| crystal | symmetry | system | method | work function [eV] | expt. |
|---|---|---|---|---|---|
| (112)-oriented Ni11BeGe4 surface | I4/mmm, tetragonal | without spin polarization | DFT (r2SCAN) | 4.94 | - |
| (113)-oriented Fe8NiRh3 surface | P4/mmm, tetragonal | - | DFT (r2SCAN) | 4.75 | - |
| KBaNb2O6 | Fm-3m | (110) surface | DFT (r2SCAN) | 3.33 | - |
| (110)-oriented half-Heusler ZrNiBi surface | - | without spin polarization | DFT (r2SCAN) | 4.06 | - |
| (21-32)-oriented MoTc surface | P-3m1, trigonal | - | r2SCAN+rVV10 | 4.43 | - |
| (110)-oriented Ca3BSb surface | Pm-3m, cubic | - | DFT (r2SCAN) | 2.15 | - |
| (21-30)-oriented Hf2IrAl3 surface | P63/mmc, hexagonal | - | DFT-PBEsol | 4.02 | - |
| Nd3WCr2B12 | Cmmm | (130) surface | DFT (r2SCAN) | 4.03 | - |
| Co8Pt | I4/mmm | (301) surface | DFT (r2SCAN) | 5.03 | - |
| fluorite-type CoSi2 | Fm-3m | (110) surface, no spin | DFT (r2SCAN) | 5.00 | CoSi2 (Fm-3m): work function 4.77 eV (photoemission in ultrahigh vacuum) |
| (100)-oriented NaRhPdSb surface | P4/nmm, tetragonal | - | DFT-PBEsol | 3.45 | - |
| (10-14)-oriented ScZr3Te4 surface | P-3m1, trigonal | - | r2SCAN+rVV10 | 3.62 | - |
| (111)-oriented Bi3Ti3O11 surface | Pn-3, cubic | - | DFT-PBEsol | 5.78 | - |
| (112)-oriented YCu2Si2 surface | I4/mmm, tetragonal | - | DFT-PBEsol | 4.43 | - |
| (212)-oriented ScMnRh2 surface | P4/mmm, tetragonal | - | DFT (r2SCAN) | 3.79 | - |
| (0001)-oriented Sn3Se4 surface | R-3m, rhombohedral | - | r2SCAN+rVV10 | 5.30 | - |
| Ti4NbN5 | C2/m | (101) surface | DFT (r2SCAN) | 2.82 | - |
| (211)-oriented LiNbGa2 surface | P4/mmm, tetragonal | - | DFT-PBEsol | 3.93 | - |
| (110)-oriented KMo4O6 surface | P4/mbm, tetragonal | - | DFT (r2SCAN) | 2.56 | - |
| (31-2)-oriented Zr8Re surface | C2/m, monoclinic | - | DFT (r2SCAN) | 3.89 | - |
| (112)-oriented CoNiSi4 surface | P4/mmm, tetragonal | without spin polarization | DFT (r2SCAN) | 5.04 | - |
| SnGe | R-3m | (0001) surface | DFT (r2SCAN) | 4.51 | - |
| (11-20)-oriented ScCd2 surface | P6222, hexagonal | - | DFT (r2SCAN) | 3.92 | - |
| (11-3)-oriented Zr6Ti2Re surface | C2/m, monoclinic | - | DFT (r2SCAN) | 4.19 | - |